Crystal & Symmetry & System & Theory & Result & measured \\
\hline
Al2Se5 & I4/m, no. 87 & - & r2SCAN & a-axis lattice constant 7.428 Å; cell length c 6.403 Å; crystal density 4.219 g/cc; mean nearest-neighbour distance 2.453 Å; shortest Al nearest-neighbour distance 2.416 Å; longest Al–neighbour distance in the first coordination sphere 2.416 Å & - \\
trigonal barium silicide & P-3m1, no. 164 & - & r2SCAN & a-axis lattice constant 4.057 Å; cell length c 5.375 Å; crystal density 4.194 g/cc; mean nearest-neighbour distance 2.732 Å; shortest Ba nearest-neighbour distance 3.314 Å; longest Ba–neighbour distance in the first coordination sphere 3.314 Å & a = 4.047, c = 5.33 Å (experimental value quoted from Evers), density 4.26 g/cm³ (high-pressure form, EuGe2 type) \\
SrMg2H6 & P-31m & - & HSE06 & a-axis lattice constant 5.139 Å; cell length c 5.129 Å; crystal density 2.014 g/cc; mean nearest-neighbour distance 2.000 Å; shortest Sr nearest-neighbour distance 2.426 Å; longest Sr–neighbour distance in the first coordination sphere 2.426 Å & - \\
MgZnHgO3 & P2/m, no. 10 & uniaxial [001] strain of +2% & r2SCAN & a-axis lattice constant 5.396 Å; lattice constant b 3.111 Å; cell length c 8.849 Å; crystal density 7.898 g/cc; mean nearest-neighbour distance 2.051 Å; average Poisson strain -1.121 % & - \\
MgCdInBi & Pmmm & -1.6% uniaxial strain along [001] & r2SCAN & a-axis lattice constant 4.346 Å; lattice constant b 4.475 Å; cell length c 5.198 Å; crystal density 7.564 g/cc; mean nearest-neighbour distance 3.119 Å; shortest Cd nearest-neighbour distance 3.119 Å & - \\
C40 tantalum disilicide & - & - & PBEsol & a-axis lattice constant 4.762 Å; cell length c 6.551 Å; crystal density 9.180 g/cc; mean nearest-neighbour distance 2.565 Å & a = 4.782, c = 6.565 Å (CrSi2 type), density 9.14 g/cm³ (given as specific gravity) \\
Mg2TiPb & C2/m, no. 12 & - & r2SCAN & a-axis lattice constant 6.080 Å; lattice constant b 6.083 Å; cell length c 4.442 Å; crystal density 6.139 g/cc; mean nearest-neighbour distance 3.040 Å; average distance d_avg from Ti to the 12 nearest atoms 3.074 Å & - \\
SbN9 & R-3, no. 148 & under 6 GPa & r2SCAN+D3(BJ) & a-axis lattice constant 6.854 Å; cell length c 17.68 Å; crystal density 3.434 g/cc; mean nearest-neighbour distance 1.259 Å; shortest Sb nearest-neighbour distance 2.175 Å; longest Sb–neighbour distance in the first coordination sphere 2.175 Å & - \\
Sn2TiSe4Te2 & C2/m, no. 12 & under 4.5 GPa & rVV10 & a-axis lattice constant 13.05 Å; lattice constant b 3.743 Å; cell length c 9.494 Å; crystal density 6.227 g/cc; mean nearest-neighbour distance 2.689 Å; shortest Te nearest-neighbour distance 2.915 Å & - \\
CoPdNi4 & Cmmm & - & r2SCAN & a-axis lattice constant 3.612 Å; lattice constant b 10.73 Å; cell length c 3.535 Å; crystal density 9.696 g/cc; mean nearest-neighbour distance 2.472 Å; shortest Co nearest-neighbour distance 2.527 Å & - \\
V3Zn6Al2Ga & C2/m, no. 12 & under 8 GPa & r2SCAN & a-axis lattice constant 9.225 Å; lattice constant b 5.231 Å; cell length c 6.469 Å; crystal density 7.117 g/cc; mean nearest-neighbour distance 2.609 Å; shortest Ga nearest-neighbour distance 2.605 Å & - \\
Al2PAs & P-4m2, no. 115 & uniaxial [001] strain of -2.4% & r2SCAN & a-axis lattice constant 3.972 Å; cell length c 5.439 Å; crystal density 3.093 g/cc; mean nearest-neighbour distance 2.394 Å; shortest As nearest-neighbour distance 2.434 Å; longest As–neighbour distance in the first coordination sphere 2.434 Å & - \\